{"formula": "LiSrV2O6", "sg": "Cmmm", "xc": "PBE+U", "net spin moment [μ_B/atom]": 0.10}
{"formula": "Li3Ni3AgO8", "sg": "R-3m", "case": "+1% biaxial strain in the (0001) plane", "xc": "DFT-PBEsol", "net spin moment [μ_B/atom]": 0.19}
{"formula": "La3V3Tl2C2", "sg": "P-4m2", "case": "on the lattice of Sc3V3Tl2C2", "xc": "DFT-PBE", "remark": "doubtful", "net spin moment [μ_B/atom]": 0.18}
{"formula": "FeCoAu", "sg": "Pmm2", "xc": "DFT (r2SCAN)", "net spin moment [μ_B/atom]": 1.63}
{"formula": "AsMnO3", "sg": "I4mm", "case": "on the lattice of SbMnO3", "xc": "DFT-PBE", "net spin moment [μ_B/atom]": 0.18}
{"formula": "CrFeCo3Cu3", "sg": "P-4m2", "xc": "DFT-PBEsol", "net spin moment [μ_B/atom]": 0.81}
{"formula": "Mn3Cu3CdAl5", "sg": "P4mm", "xc": "DFT-PBE", "net spin moment [μ_B/atom]": 0.56}
{"formula": "NiSnNb2O8", "sg": "C2/m", "case": "+0.5% biaxial strain in the (001) plane", "xc": "DFT-PBE", "net spin moment [μ_B/atom]": 0.17}
{"formula": "AgCrZrS4", "sg": "P2/m", "xc": "HSEsol", "net spin moment [μ_B/atom]": 0.43}
{"formula": "ZrTa2Fe", "sg": "P4/mmm", "xc": "r2SCAN+rVV10", "net spin moment [μ_B/atom]": 0.22}
{"formula": "Fe2CoPt", "sg": "Immm", "xc": "DFT (LDA)", "net spin moment [μ_B/atom]": 1.89}
{"formula": "L11 CoPt", "sg": "R-3m", "case": "spins alternating (0001) planes", "xc": "DFT-PBEsol", "net spin moment [μ_B/atom]": 0.00, "experiment": "CoPt (P4/mmm): saturation moment per atom 1.2 μB (magnetization)"}
{"formula": "CaMn2Se3", "sg": "P-3m1", "xc": "DFT-PBE", "remark": "not the ground state", "net spin moment [μ_B/atom]": 1.64}
{"formula": "NbWV2O8", "sg": "Cmm2", "case": "+1.2% biaxial strain in the (100) plane", "xc": "DFT-PBE", "net spin moment [μ_B/atom]": 0.24}
{"formula": "CdCuAl4O8", "sg": "F-43m", "xc": "DFT-PBEsol", "net spin moment [μ_B/atom]": 0.07}
{"formula": "ScLaCrGa6", "sg": "F-43m", "case": "on the lattice of SmLaCrGa6", "xc": "DFT-PBE", "net spin moment [μ_B/atom]": 0.22}
{"formula": "ordered W0.75Mo0.25Fe2", "sg": "P3m1", "case": "+2% biaxial strain in the (10-10) plane", "xc": "DFT-PBE", "remark": "doubtful", "net spin moment [μ_B/atom]": 0.39}
{"formula": "Bi2Mn2O3Se2", "sg": "I4/mmm", "case": "+1% uniaxial strain along [100]", "xc": "DFT (LDA)", "remark": "not the ground state", "net spin moment [μ_B/atom]": 0.92}
{"formula": "Na2Ni3NbO8", "sg": "R-3m", "xc": "PBE+U", "net spin moment [μ_B/atom]": 0.21}
{"formula": "FeRh2Pd", "sg": "P4mm", "xc": "WC", "net spin moment [μ_B/atom]": 0.71}
{"formula": "L12 Fe3Pt", "sg": "Pm-3m", "xc": "DFT (r2SCAN)", "net spin moment [μ_B/atom]": 2.32, "experiment": "saturation moment per atom 2.24 μB (Cu3Au type, 0 K, ordered state)"}
{"formula": "CaMn2Pb2", "sg": "I4/mmm", "case": "spins ferromagnetic", "xc": "DFT (LDA)", "net spin moment [μ_B/atom]": 1.42}
{"formula": "CeO (cerium monoxide)", "sg": "R3m", "case": "at 3 GPa", "xc": "PBE+D3(BJ)", "remark": "not the ground state", "net spin moment [μ_B/atom]": 0.08}
{"formula": "TiCrN2", "sg": "P-3m1", "case": "-0.5% biaxial strain in the (0001) plane", "xc": "DFT-PBEsol", "net spin moment [μ_B/atom]": 0.54}
{"formula": "post-perovskite calcium iridate", "case": "at 4 GPa", "xc": "DFT-PBE", "remark": "doubtful", "net spin moment [μ_B/atom]": 0.12, "experiment": "CaIrO3 (Cmcm) at ambient pressure: saturation moment per atom 0.008 μB (polycrystal, 5 K, SQUID magnetometry)"}
{"formula": "SrMn2Sb2", "sg": "P-3m1", "xc": "DFT (r2SCAN)", "remark": "not the ground state", "net spin moment [μ_B/atom]": 1.74}
{"formula": "CoFe", "sg": "Cmmm", "case": "-3% biaxial strain in the (001) plane, other dimensions held", "xc": "DFT-PBEsol", "net spin moment [μ_B/atom]": 2.09, "experiment": "unstrained CoFe (CsCl type (B2), Pm-3m): saturation moment per atom 2.35 μB (atomically ordered)"}
{"formula": "Ni3Fe", "sg": "I4/mmm", "xc": "DFT-PBE", "net spin moment [μ_B/atom]": 1.15, "experiment": "Ni3Fe (Pm-3m): saturation moment per atom 1.183 μB (magnetic induction)"}
{"formula": "MnZnBr4", "sg": "P2/m", "xc": "DFT (LDA)", "net spin moment [μ_B/atom]": 0.83}
{"formula": "PtNi2", "sg": "I4/mmm", "xc": "WC", "net spin moment [μ_B/atom]": 0.50}
{"formula": "WVS2Se2", "sg": "P3m1", "xc": "DFT (r2SCAN)", "net spin moment [μ_B/atom]": 0.15}
{"formula": "CrNbS4", "case": "free-standing 2D crystal, on the lattice of CrNbSe4", "xc": "DFT-PBEsol", "net spin moment [μ_B/atom]": 0.47}